lanthanum iron germanide (LaFeGe3) in I4mm, (100) slab, film 4.3 angstroms in thickness by SevenNet-0 (machine-learned potential) => γ_surf 0.90 J m-2
stishovite (SiO2), neutral vacancy on the silicon sublattice, 24 atoms/cell by HSEsol => calculated largest spacing between adjacent energy levels near the Fermi level 5.215 eV, calculated HOMO-LUMO gap 0.000 eV, net spin magnetization integrated over the cell 4 Bohr magnetons, largest local spin magnetic moment μ_spin 0.489 Bohr magnetons; vs measured: undoped SiO2 (P42/mnm): optical gap 8.75 eV (single crystal, 290 K, optical absorption threshold)
SnSi3H, two-dimensional crystal, F-terminated in place of the outermost H by HSE03 => calculated band gap E_g 1.17 eV
wolframite-type ScTaO4 in P2/c by DFT (PBE) => low-frequency dielectric constant 25.0
ordered In0.8Ga0.2Sb(100) slab in Imm2, film 9.1 angstroms in thickness by DFT (r2SCAN) => calculated E_g (direct) 0.904 eV; vs measured: bulk In0.8Ga0.2Sb (alloy, F-43m): band gap 0.23 eV (polycrystal, 300 K, electrical and optical)
hafnium niobium nitride (HfNbN2) in P4/mmm by SevenNet-l3i5 (machine-learned potential) => cell volume per atom 11.3 A^3/atom
Ge5C3 in P-43m by DFT (r2SCAN) => shear modulus (VRH average) 108.5 GPa, Young's modulus E in the Hill approximation 257.7 GPa, maximum zone-centre vibrational frequency of the computational cell 615.0 cm⁻¹, mixing energy relative to C and Ge in the Fd-3m structure 571.6 meV/atom, Hill-averaged Poisson ratio 0.188, empirical Vickers hardness estimate 16.38 GPa
ordered Si1.5Sn0.5C(11-20) slab in P3m1, film 5.3 angstroms in thickness by DFT (PBE) => workfunction 4.63 eV
silver cobalt oxide (AgCoO2) in R-3m by r2SCAN0 => calculated E_g (direct) 4.857 eV
bct Sn(100) slab in I4/mmm, film 6.0 angstroms in thickness by LDA (VWN) (remark: doubtful: it includes the strain energy of another functional's geometry) => γ_surf 0.53 J m-2; vs measured: Sn (I41/amd): mean surface energy 0.685 J/m² (in Sn vapour, wire stretching)
BP in P63/mmc, two-dimensional crystal, number of layers: 3 by hybrid DFT (HSE06) => conduction band minimum below the vacuum level 4.92 eV
ordered SnPtSe1.5S2.5, two-dimensional crystal by revPBE (remark: doubtful: it includes the strain energy of another functional's geometry) => ΔE_mix vs. isostructural 2D SnPtS4 and 2D SnPtSe4 16.92 meV/atom
ordered Cd0.4Zn0.6S0.8Te0.2(11-20) slab in R3m, film 8.1 angstroms in thickness by DFT (PBE) => γ_surf 0.14 J m-2
Ga2S3 in Imm2 by DFT (PBE) (remark: doubtful: it includes the strain energy of another functional's geometry) => formation enthalpy -0.63 eV per atom; vs measured: Ga2S3 (Cc): formation enthalpy -516.3 kJ/mol (298 K)
ordered Sn0.25Ge0.25Si0.5O2 in Immm by rigid-ion Morse (force field) => cell volume per atom 9.5 A^3/atom
ordered BeZn3S3Te0.5Se0.5 in Pm, bismuth-for-sulfur substitution (site 4 of 6), 1 out of 12 by DFT (PBE) (remark: doubtful) => net spin magnetization integrated over the cell 0.384 Bohr magnetons, largest local spin magnetic moment μ_spin 0.108 Bohr magnetons
Ba2SrZr2SnO9 in Cmmm, Cl substituting for O (site 2 of 4), 1 in 18 by r2SCAN+rVV10 (remark: doubtful) => net spin magnetization integrated over the cell 0.333 Bohr magnetons, largest local spin magnetic moment μ_spin 0.028 Bohr magnetons
ordered In0.5Al0.5P0.25As0.75 in R3m, neutral vacancy on the arsenic sublattice (next to 4 In), 32 atoms/cell by DFT (PBE) => calculated HOMO-LUMO gap 0.000 eV
NaLiTa2O6 in R3, W substituting for Ta (site 2 of 2), 1 in 8 by DFT (PBEsol) (remark: doubtful) => net spin magnetization integrated over the cell 0.331 Bohr magnetons, largest local spin magnetic moment μ_spin 0.160 Bohr magnetons
GaBSb2(11-20) slab in R3m, film 8.1 angstroms in thickness by DFT (PBE) => γ_surf 0.38 J m-2
Pd by DFT (PBE) => cell volume per atom 15.4 A^3/atom; vs measured: volume 14.75 Å³/atom (diffraction)
intermetallic Fe2PdPtNi4 in Pmm2 by DFT (PBEsol) => magnetic moment 1.18 μB/atom
intermetallic LiCrRu2(110) slab in Fm-3m, film 4.1 angstroms in thickness by DFT-LDA (remark: doubtful: it includes the strain energy of another functional's geometry) => γ_surf 2.28 J m-2
Al2PAs in R3m, neutral Al vacancy (next to 1 As and 3 P), under +1.2% of biaxial strain in the (0001) plane ({111} on the underlying cubic axes), 52-atom cell by DFT (PBEsol) => average displacement of first-nearest-neighbor atoms away from the defect site -0.157 Å, maximum host-atom displacement Δr_max 0.514 Å